We ran evGW0@PBEsol on S substituting for O (site 1 of 3) in LaScGeO5 (space group C2/c) (10% S) and found that its calculated widest gap near the Fermi level is 4.431 eV and its calculated gap between filled and empty levels is 4.431 eV.
When Ti replacing Ca (Ti_Ca) in cubic calcium metasilicate perovskite (space group Pm-3m) (1 in 8) is calculated with DFT-HSE06 (remark: doubtful), the calculated widest gap near the Fermi level is 3.014 eV.
We ran DFT-PBEsol on Al replacing Ge (Al_Ge) in Ge2SiN4 (space group I-42d) (25% Al) and found that its calculated widest gap near the Fermi level is 2.430 eV and its calculated gap between filled and empty levels is 0.000 eV.
When 4H-germanium (space group P6_3/mmc) is calculated with CAM-B3LYP, the calculated widest gap near the Fermi level is 3.041 eV and the calculated gap between filled and empty levels is 3.041 eV.
We ran DD-r2SCANH on a neutral Si vacancy (V_Si) (next to 3 C) in Si4C3Ge (space group Pmc2_1) (32-atom cell) and found that its calculated widest gap near the Fermi level is 0.764 eV and its calculated gap between filled and empty levels is 0.000 eV.
When a neutral Sb vacancy (V_Sb) (next to 1 Ga and 3 In) in GaIn2As2Sb (space group P1) (36-atom cell) is calculated with DFT-PBEsol, the calculated widest gap near the Fermi level is 0.243 eV and the calculated gap between filled and empty levels is 0.000 eV.
We ran DD-RSH-CAM on Sb replacing W (Sb_W) in W2Ba3O9 (space group R-3c) (1 in 4) and found that its calculated widest gap near the Fermi level is 4.298 eV, its calculated gap between filled and empty levels is 1.875 eV, its net spin moment of the cell is 1 μB and its largest spin moment on one atom is 0.332 μB.
We ran PBE0 on Ag2SiSe3 (space group P21/c) and found that its calculated widest gap near the Fermi level is 2.386 eV and its calculated gap between filled and empty levels is 2.386 eV.
We ran DFT-HSE06 on CsKSiH6 (space group F-43m) and found that its calculated widest gap near the Fermi level is 3.249 eV and its calculated gap between filled and empty levels is 3.249 eV.
When a neutral Se vacancy (V_Se) (site 5 of 6) in Ga2RaSiSe6 (space group P1) (30-atom cell) is calculated with M06-SX, the calculated widest gap near the Fermi level is 3.244 eV and the calculated gap between filled and empty levels is 3.244 eV.
We ran DFT-HSE06 on ErRb3P2O8 (space group P-3m1) (remark: doubtful) and found that its calculated widest gap near the Fermi level is 6.043 eV.
We ran DFT-HSE06 on SnMnTl2Te4 (space group I-42m) (remark: not the ground state) and found that its calculated widest gap near the Fermi level is 0.951 eV, its calculated gap between filled and empty levels is 0.951 eV and its largest spin moment on one atom is 4.641 μB.
When Mo replacing Si (Mo_Si) in orthorhombic silicon diselenide (1 in 12) is calculated with DFT-r2SCAN, the calculated widest gap near the Fermi level is 0.935 eV and the calculated gap between filled and empty levels is 0.559 eV. As measured, undoped SiSe2 (phase not stated) has a band gap of 2.4 eV.
When Fe replacing Si (Fe_Si) in HP-clinoenstatite magnesium metasilicate (8.33% Fe) is calculated with PBEsol0, the calculated widest gap near the Fermi level is 3.038 eV, the calculated gap between filled and empty levels is 3.038 eV, the net spin moment of the cell is 4 μB and the largest spin moment on one atom is 3.385 μB. Experiment gives undoped MgSiO3 (enstatite, Pbca) a band gap of 8.8 eV (300 K, normal-incidence specular reflectance).
When W replacing Ba (W_Ba) in perovskite barium stannate (1 in 7) is calculated with DD-r2SCANH (remark: doubtful: the moment doesn't fit the electron count, so bands are partly filled on this k-mesh), the calculated widest gap near the Fermi level is 1.830 eV, the calculated gap between filled and empty levels is 0.000 eV, the net spin moment of the cell is 3.25 μB and the largest spin moment on one atom is 1.613 μB. When undoped BaSnO3 (perovskite, Pm-3m) is measured, the band gap is 3.1 eV.
When Mn substituting for Ag (next to 7 Ag and 3 Te) in RbAg3Te2 (space group P-1) (1 in 18) is calculated with HISS, the calculated widest gap near the Fermi level is 0.617 eV, the calculated gap between filled and empty levels is 0.223 eV, the net spin moment of the cell is 4 μB and the largest spin moment on one atom is 4.462 μB.
We ran B1WC on a neutral Cl vacancy (V_Cl) (site 1 of 2) in LuNa3Cl6 (space group R3) (30-atom cell) and found that its calculated widest gap near the Fermi level is 4.168 eV, its calculated gap between filled and empty levels is 1.383 eV, its net spin moment of the cell is 1 μB and its largest spin moment on one atom is 0.163 μB.
We ran DFT-HSE06 on Al3AsSb2 (space group I-4m2) and found that its calculated widest gap near the Fermi level is 1.669 eV and its calculated gap between filled and empty levels is 1.669 eV.
We ran HSE12 on AlGa4CuTe8 (space group P-42m) and found that its calculated widest gap near the Fermi level is 1.246 eV and its calculated gap between filled and empty levels is 1.246 eV.
When MgC2 (magnesium acetylide) (space group P4_2/mnm) is calculated with GW (G0W0 from r2SCAN), the calculated widest gap near the Fermi level is 4.473 eV and the calculated gap between filled and empty levels is 4.473 eV.
When Hg replacing Cd (Hg_Cd) in Zn2CdMgO4 (space group I-4m2) (1 in 5) is calculated with TPSSh, the calculated widest gap near the Fermi level is 0.717 eV and the calculated gap between filled and empty levels is 0.717 eV.
When Hf replacing Zr (Hf_Zr) in NbZrNO3 (space group P2_1) (1 in 4) is calculated with r2SCAN+D3(BJ)-ATM, the calculated widest gap near the Fermi level is 2.918 eV and the calculated gap between filled and empty levels is 2.918 eV.
We ran DFT-PBEsol on a neutral Cl vacancy (V_Cl) in CdSrCs2Cl6 (space group Fm-3m) (30-atom cell) and found that its calculated widest gap near the Fermi level is 2.406 eV and its calculated gap between filled and empty levels is 0.206 eV.
We ran DFT-PBEsol on Br substituting for Se (site 3 of 4) in MgZnSSe (space group Pm) (25% Br) and found that its calculated widest gap near the Fermi level is 1.650 eV and its calculated gap between filled and empty levels is 0.000 eV.
When a neutral O vacancy (V_O) in TaBiCa2O6 (space group R-3) (30-atom cell) is calculated with DFT-HSE06 (remark: doubtful: the cells may differ in a second way, such as a distortion that only some of them made, so their differences needn't come from the stated change), the calculated widest gap near the Fermi level is 1.886 eV and the calculated gap between filled and empty levels is 1.886 eV.
When hexagonal lithium peroxide (space group P6_3/mmc) is calculated with PBEsol+U, the calculated widest gap near the Fermi level is 2.119 eV and the calculated gap between filled and empty levels is 2.119 eV. Measurements on it find an optical gap of 3.0 eV (powder, 295 K, UV/Vis diffuse reflectance).
When a neutral Mg vacancy (V_Mg) (site 1 of 3) in Cd3Mg3Se4Te2 (space group P1) (24-atom cell) is calculated with DFT-HSE06, the calculated widest gap near the Fermi level is 1.722 eV, the calculated gap between filled and empty levels is 0.000 eV and the largest spin moment on one atom is 0.517 μB.
When a substitutional Li atom (Li_C) in rhombohedral graphite (carbon) (space group R-3m) (1 in 50) is calculated with DFT-HSE06, the calculated widest gap near the Fermi level is 0.387 eV, the calculated gap between filled and empty levels is 0.387 eV, the net spin moment of the cell is 3 μB and the largest spin moment on one atom is 0.470 μB. Measurements on undoped C (diamond, Fd-3m) find a band gap of 5.5 eV.
We ran evGW0@r2SCAN on a neutral Cl interstitial in RbLiCl2 (space group P4/nmm) (32-atom cell) (remark: doubtful) and found that its calculated widest gap near the Fermi level is 3.941 eV.
When a neutral S vacancy (next to 1 Cd and 3 Zn) in Cd3Zn5S2Te6 (space group Cm) (32-atom cell) is calculated with GW (G0W0 from r2SCAN), the calculated widest gap near the Fermi level is 1.587 eV and the calculated gap between filled and empty levels is 1.587 eV.
We ran DFT-HSE06 on AlGa5In2P8 (space group P3m1) and found that its calculated widest gap near the Fermi level is 1.555 eV and its calculated gap between filled and empty levels is 1.555 eV.
We ran DFT-r2SCAN on Cl replacing F (Cl_F) (site 1 of 3) in InZnF5 (space group C2/c) (1 in 20) and found that its calculated widest gap near the Fermi level is 3.685 eV and its calculated gap between filled and empty levels is 3.685 eV.